Within GGA-PBEsol, CdO₅Zn₄ (space group I-4) is found to have a V/N of 13 Å³/atom.
Ge₆Se₈Sn (space group R-3) was studied in rVV10, where its V/N equals 27 Å³/atom.
Within r2SCAN meta-GGA, SnVW (space group I4/mmm) is found to have a V/N of 18 Å³/atom.
OSn (space group P2₁2₁2₁) was studied in GGA-PBEsol, where its V/N equals 19 Å³/atom. When OSn (P4/nmm) is measured, the volume is 17.46 Å³/atom (diffraction).
Within PET-OMAD-S (machine-learned potential), BaMoSbO6 (space group P312) is found to have a V/N of 16 Å³/atom.
Y6LaSbO12 (space group R-3) was studied in r2SCAN meta-GGA, where its V/N equals 15 Å³/atom.
Within r2SCAN meta-GGA, Ir₂Si₂U (space group P4/nmm) (remark: not the ground state; doubtful) is found to have a V/N of 17 Å³/atom. In experiments on it, the volume is 16.25 Å³/atom (diffraction).
Within r2SCAN meta-GGA, Br₆Fr₂KY (space group Fm-3m) is found to have a V/N of 41 Å³/atom.
Ga₄Pd₄Y₃ (space group Immm) was studied in GGA-PBEsol, where its V/N equals 19 Å³/atom.
Within GGA-PBEsol, Mg2TeSe (space group P4/mmm) is found to have a V/N of 23 Å³/atom.
Within r2SCAN meta-GGA, Al₇Ni₅Pt₂ (space group P2/m) is found to have a V/N of 13 Å³/atom.
Cr₄Mo (space group I4/m) was studied in DFT-LDA, where its V/N equals 12 Å³/atom.
AsCd₄Cs₂Rb₂Sb₃ (space group I4mm) was studied in MACE-MPA-0 (machine-learned potential), where its V/N equals 36 Å³/atom.
NiAuAgIn2 (space group P3m1) was studied in MACE-MPA-0 (machine-learned potential), where its V/N equals 20 Å³/atom.
PPd₂ (space group Fm-3m) was studied in GGA-PBEsol, where its V/N equals 15 Å³/atom.
Within AM05, Hg3SeTe2 (space group Cm) is found to have a V/N of 33 Å³/atom.
Within r2SCAN meta-GGA, AsMn₂Sb (space group P-6m2) is found to have a V/N of 20 Å³/atom.
Within PET-OMAD-S (machine-learned potential), Mg₅PdRh₄ (space group P4/mmm) is found to have a V/N of 15 Å³/atom.
Within r2SCAN meta-GGA, Ca2Ti2SnO8 (space group C2/m) is found to have a V/N of 13 Å³/atom.
Within GGA-PBEsol, Ag₄Cu₃Pt (space group Pmmm) is found to have a V/N of 15 Å³/atom.
In2Al3PAs4 (space group Cm) was studied in MACE-MPA-0 (machine-learned potential), where its V/N equals 25 Å³/atom.
Cd₄SSeTe₃Zn (space group Cm) was studied in r2SCAN meta-GGA, where its V/N equals 30 Å³/atom.
Within r2SCAN+rVV10, Al₃Cu₂Ru (space group P4/mmm) is found to have a V/N of 13 Å³/atom.
Within GGA-PBEsol, Mg₄SeTe₃ (space group R3m) is found to have a V/N of 31 Å³/atom.